With LDA, we obtain for GaB3P4 [P-43m] a hole conductivity effective mass (directional harmonic mean) of 0.244 m0.
With LDA, we obtain for BN [P-6m2] an electronic DOS in a window of about ±0.2 eV centered on the Fermi energy of 0.208 states/eV per atom, an average Fermi velocity of 8.823 10⁵ m/s and a relative energy vs. the wurtzite polymorph of 2516 meV atom⁻¹.
Calculations on La3YO6 [P3m1, No. 156] with HSEsol yield a calculated electronic band gap of 5.39 eV.
With MS2, we obtain for Ga6AlP2As5 [Cm, No. 8] (remark: doubtful: it includes the strain energy of another functional's geometry) a formation energy per atom of -0.39 eV/atom.
Calculations on Rb2AuCuO4 [Amm2, No. 38] (on the lattice of Cs2AuCuO4) with GGA-PBEsol yield a mean radius of the first coordination shell around the rubidium site of 3.170 Å.
With EAM (force field), we obtain for CoCu2Al [Immm] (-0.75% biaxial strain in the (001) plane) an E(ε) − E(0) of 0.959 meV atom⁻¹ and an avg. in-plane stress (+ = tension) of -1.617 GPa.
With r²SCAN, we obtain for SnSi2O6 [C2, No. 5] a calculated lowest direct bandgap of 4.275 eV.
With GGA-PBE, we obtain for W2NbC3 [Immm, No. 71] a formation energy per atom of -0.07 eV/atom.
With GGA-PBEsol, we obtain for ordered SrHf0.5Zr0.5O3 [P4/m, No. 83] a hole conductivity effective mass (directional harmonic mean) of 1.218 m0, an isotropic shear modulus μ (Hill approximation) of 99.63 GPa, a Young's modulus (Voigt–Reuss–Hill average) of 247.6 GPa, a stiffness matrix element C11 of 254.2 GPa and a stiffness matrix element C12 of 94.43 GPa.
Calculations on Co3Cu3Sn2 [R-3m, No. 166] with MACE-MPA-0 (machine-learned potential) yield a softest optical mode frequency at q = 0 (negative if unstable) of 66.49 1/cm.
With r²SCAN, we obtain for spinel Y2CdS4 [Fd-3m] (-3% biaxial strain in the (001) plane) a static dielectric constant of 12.9.
With GGA-PBE, we obtain for magnesium germanium nitride (MgGeN2) [R3m, No. 160] a softest optical mode frequency at q = 0 (negative if unstable) of 154.0 1/cm.
Calculations on half-Heusler ScNiSb with r²SCAN (remark: without LO-TO splitting) yield a highest Γ-point phonon frequency of 244 1/cm.
Experimentally, Rb4SnO4 (P-1) has a volume of 22.45 Å³/atom (293 K, diffraction). With MACE-MPA-0 (machine-learned potential), we obtain for Rb4SnO4 [P-1, No. 2] an average volume per atom of 23.9 Å³/atom.
With GGA-PBE, we obtain for Zr6Mn6CuZn16 [Fm-3m, No. 225] a unit-cell edge length a of 12.28 Å.
With GGA-PBE, we obtain for Ni4AgCuSn2 [R-3m, No. 166] (-1.5% biaxial strain in the (10-10) plane) a strain perpendicular to the (10-10) plane of 2.264 %.